Calculated properties

- Ti<sub>2</sub>Se (space group P6<sub>3</sub>/mmc): GGA-PBEsol elastic constant C33 265.2 GPa, elastic constant C44 93.69 GPa, Poisson's ratio (Hill average) 0.255, longitudinal speed of sound in a polycrystal 6.184 km/s, transverse speed of sound in a polycrystal 3.549 km/s, elastic Debye temperature 456.9 K
- hexagonal perovskite CsVCl<sub>3</sub>: r²SCAN volume 28.2 Å³/atom [expt.: volume 27.28 Å³/atom (diffraction)]
- Na2SiMoN4 (space group I-4), on the lattice of Na2GeMoN4: DD-RSH-CAM calculated smallest direct gap 4.362 eV
- Zr<sub>6</sub>IrSb<sub>2</sub> (space group P-62m): MACE-MPA-0 (machine-learned potential) elastic constant C44 71.26 GPa, Poisson's ratio (Hill average) 0.301, longitudinal speed of sound in a polycrystal 4.706 km/s, transverse speed of sound in a polycrystal 2.508 km/s, elastic Debye temperature 299.0 K
- trirutile-type MgTa<sub>2</sub>O<sub>6</sub>, +3% axial strain along [110] at fixed cross-section: GGA-PBEsol calculated smallest direct gap 2.864 eV [expt.: MgTa2O6 (P42/mnm): optical gap 4.28 eV (at an unstated temperature, from the absorption edge in transmission, on a single crystal)]
- δ-Pd<sub>2</sub>Al<sub>3</sub> (space group P-3m1), +1.12% shear, axes [0001] and [11-20]: revTPSS density of states within about 0.2 eV of the Fermi level 0.239 states/eV per atom
- Ga3AlNP3 (space group Pmm2): GFN1-xTB (tight binding) shear modulus (Hill average) 39.73 GPa, Young's modulus (Hill average) 100.8 GPa, Poisson's ratio (Hill average) 0.269, Vickers hardness (empirical estimate) 5.999 GPa, longitudinal speed of sound in a polycrystal 5.882 km/s, transverse speed of sound in a polycrystal 3.307 km/s
- Ta<sub>2</sub>VFe<sub>3</sub> (space group R-3m), spin-parallel state: r²SCAN magnetic moment 0.91 μB/atom
- W<sub>5</sub>Mo<sub>7</sub> (space group P2/m): r²SCAN shortest distance from Mo to its first shell of neighbours 2.733 Å, longest distance from Mo to its first shell of neighbours 2.743 Å
- NaYSSe (space group R3m), +1.5% shear, axes [0001] and [1-100]: GGA-PBEsol onset of strong absorption (10 per μm) 2.795 eV, reflectance at 589 nm 23.27 %, refractive index at 589 nm 2.864, extinction coefficient at 589 nm 0.000, refractive index at 193 nm 2.300, extinction coefficient at 193 nm 1.994
- C<sub>12</sub>H<sub>4</sub>P<sub>2</sub>Se<sub>2</sub> (space group P-1), at a pressure of 4 GPa: HSE06+D3 calculated smallest direct gap 0.915 eV
- Ru9Pt (space group P-6m2): r²SCAN volume 13.7 Å³/atom
- YZrNO2 (space group I212121), at 12 GPa: r²SCAN electron effective mass 0.57 m_e
- GaAl3P3As (space group Pm): PET-OMat-S (machine-learned potential) formation energy -0.54 eV/atom
- YLuAl2O6 (space group P-3m1, #164): r²SCAN lattice constant a 3.414 Å, lattice constant c 11.44 Å, density 5.954 g/cm³, mean distance to the nearest neighbour 1.927 Å, shortest distance from Al to its first shell of neighbours 1.810 Å, longest distance from Al to its first shell of neighbours 1.971 Å
- USbSe (space group P4/nmm): rVV10+SOC magnetic moment 0.74 μB/atom [expt.: saturation moment per atom 0.56 μB (5 K, spontaneous moment from easy-axis magnetisation)]
- ordered Zr<sub>2</sub>PtZn<sub>0.75</sub>Hg<sub>0.25</sub> (space group Immm), (001)-plane biaxial strain: +3%: r²SCAN lattice constant a 6.565 Å, lattice constant b 8.222 Å, lattice constant c 11.37 Å, density 10.32 g/cm³, mean distance to the nearest neighbour 2.817 Å, shortest distance from Pt to its first shell of neighbours 2.739 Å
- MgS (space group P6<sub>3</sub>mc), initially P63mc: HSE calculated smallest direct gap 4.542 eV
- MgPb<sub>2</sub>SeTe<sub>2</sub> (space group Immm): r²SCAN (remark: without LO-TO splitting) highest zone-center phonon 206 cm-1
- delafossite AgGaO<sub>2</sub> (space group R-3m), uniaxial strain ∥ [0001]: -0.8%: HSE mean transverse strain 0.183 %
- CoAl<sub>5</sub> (space group P4/mmm): OFR2 density of states within about 0.2 eV of the Fermi level 0.401 states/eV per atom
- CdHg2ZnTe4 (space group R3m): GGA-PBEsol bulk modulus 43 GPa
- UCuSn (space group P6<sub>3</sub>/mmc): AM05 calculated band gap 0.00 eV [expt.: band gap 0 eV (CaIn2 type, a metal, no gap)]
- KTlI<sub>2</sub> (space group R-3m): SOGGA11-X calculated band gap 5.27 eV
- Ti<sub>3</sub>Co<sub>5</sub> (space group Cmmm), +1% axial strain along [001] at fixed cross-section: MACE-MPA-0 (machine-learned potential) energy relative to the unstrained cell 0.997 meV/atom, uniaxial stress, positive in tension 2.563 GPa
- CO<sub>2</sub> phase III, +2.25% biaxial strain in (010), no Poisson relaxation: PBEsol+D3 calculated band gap 6.72 eV
- Mn<sub>2</sub>Pd<sub>5</sub>Co (space group P3m1): SevenNet-l3i5 (machine-learned potential) volume 14.9 Å³/atom
- β-Y<sub>2</sub>NCl<sub>3</sub>, uniaxial strain ∥ [010]: +1.2%: GGA-PBEsol electron effective mass 1.39 m_e
- Ni<sub>8</sub>Zn (space group I4/mmm), uniaxial strain ∥ [110]: -1%: r²SCAN calculated band gap 0.00 eV
- TiW3S7Se (space group P3m1): r2SCAN+D3(BJ) volume 18.5 Å³/atom
- HfZrTaO6 (space group I4mm): GGA-PBEsol formation energy -3.18 eV/atom
- RuZn (space group P4/mmm), lattice fixed to that of FeZn: GGA-PBEsol density of states within about 0.2 eV of the Fermi level 1.220 states/eV per atom, mean Fermi velocity 4.357 10⁵ m/s